First-principles data

crystal; symmetry; system; measured; theory; remark; result
KFeMo2O8; P-3m1; (10-10) surface, 14.8 Å film; -; DFT-HSE06; -; EA 4.1 eV
V5RhPt4; P4/mmm; Zn(Pt) (site 1 of 2), 12.5% Zn doping; -; DFT-HSE06; -; electronic density of states near the Fermi level (within about 0.4 eV) 0.608 states/eV per atom
D019 WIr3; P63/mmc; Sb substituting for W, 25% Sb; -; MS-B86bl; -; electronic density of states near the Fermi level (within about 0.4 eV) 0.516 states/eV per atom
LaGa2Ge2; P-3m1; (11-20) slab, 8.8 Å thick film; -; DFT-HSE06; doubtful: it includes the strain energy of another functional's geometry; surface formation energy 0.8 J/m^2
Sc2Hf3NbN6; C2/m; neutral V(N) (site 1 of 2), 36-atom cell, chemical potentials of the pure elements; -; DFT-r2SCAN; doubtful; defect formation enthalpy ΔHf 3.9 eV
Nb4WCr3N4; P4mm; neutral V(Nb) (site 2 of 4), cell size N_atoms = 48; -; HSEsol; -; electronic density of states near the Fermi level (within about 0.4 eV) 0.295 states/eV per atom
AgAuPdSn; F-43m; -; -; DFT-PBEsol; -; V/N 17 A^3/atom
Ta2Sn3S2Se8; P3m1; neutral Se vacancy (site 6 of 8), 45-atom cell; -; optB88-vdW; -; electronic density of states near the Fermi level (within about 0.4 eV) 0.324 states/eV per atom
ZrSnS4; P21/m; nanosheet, 2-layer; -; HSE06+D3; -; "mean NN distance 2.532 Å; distance between the outermost atomic planes 9.199 Å; mean interlayer distance 6.113 Å"
FeCo5Ni2; I4/mmm; -; -; DFT-PBEsol; -; frequency of the lowest Γ-point optical mode (negative values denote imaginary frequencies) 155.2 1/cm
NiSi; Pmmn; -; NiSi (Pnma): Debye temperature 497 K (single crystal, calorimetric, T^3 term of the low-temperature specific heat); DFT-r2SCAN; -; θD from the mean sound velocity 536.4 K
In4NP3; Amm2; Ge(In) (next to 4 P), 1-in-16 replacement; -; r2SCAN+D3(BJ); -; calculated HOMO-LUMO energy gap ΔEHL 0.000 eV
Cs2PtF4Br2; I4/mmm; -; -; PET-MAD-S 1.6+D3(BJ) (machine-learned potential); -; formation enthalpy -2.1 eV per atom
Cs2CuMnI5Cl; Fmm2; -; -; r2SCAN+rVV10; doubtful; magnetic moment 0.4 μB per atom
ZrTiSe4; P2/m; Hf substituting for Zr, 1 in 4; -; rVV10; -; substitution energy E_sub 0.1 eV
ZrTi2TaN4; P2/m; Bi(Ta), 1-in-4 replacement; -; DFT-r2SCAN; -; substitution energy E_sub 6.6 eV